Within r2SCAN, hexagonal Rh<sub>3</sub>Th<sub>7</sub> (P6<sub>3</sub>mc) is found to have a V/N of 27 Å³/atom. Experiment gives Rh3Th7 (P63mc) a volume of 27.40 Å³/atom (diffraction). Within r2SCAN+U, orthorhombic nickel chromate (Cmcm) is found to have a splitting (bipolar) of 0.00 eV. ZnNi2F6 (P-31m) was studied in r2SCAN+rVV10, where its net magnetic moment μ equals 0.0 μB per atom. chalcostibite-type copper antimony diselenide was studied in r2SCAN+rVV10, where its reaction energy ΔE<sub>rxn</sub> for decomposition releasing Se(s) equals 0.49 eV per Se atom and its first-step mass loss due to Se release equals 46.0 %. orthorhombic IrW (Cmcm) was studied in PBE, where its formation enthalpy equals -0.1 eV atom⁻¹. Within r2SCAN, RbCo2Ni2As2 (R-3m) is found to have a formation enthalpy of -0.2 eV atom⁻¹. Within r2SCAN, orthorhombic ClF<sub>5</sub>V<sub>2</sub> (Imm2) is found to have a volumetric mass density of 3.40 g/cm³, an E<sub>hull</sub> (compound itself excluded from the hull) of 50 meV atom⁻¹ and an E<sub>coh</sub> of 4.84 eV atom⁻¹. Within r2SCAN, La3Ir2PtZn3 (P-62m) is found to have a B<sub>0</sub> of 95 GPa.